| formula | space group | theory | remark | volume [Å³ per atom] | lab value |
|---|---|---|---|---|---|
| VTeSe | P2/m | r2SCAN+D3(BJ) | - | 23 | - |
| NiSi2 | P4/mmm | PET-OMat-S (machine-learned potential) | - | 13 | NiSi2 (Fm-3m): volume = 13.17 Å³/atom (diffraction) |
| NbTi | Cmmm | PET-MAD-S 1.6 (machine-learned potential) | doubtful: it relaxed to a cell whose proportions differ from the given one's by over 8% | 18 | - |
| In2B3P5 | Imm2 | r2SCAN | - | 16 | - |
| KSnO3 | P4mm | r2SCAN-L | - | 17 | - |
| In4Ge2TeS | I-4 | SOGGA | - | 29 | - |
| CoPdSn2 | P-3m1 | LDA | - | 17 | - |
| Ag2InGaSe2Te2 | C2 | PBEsol | - | 28 | - |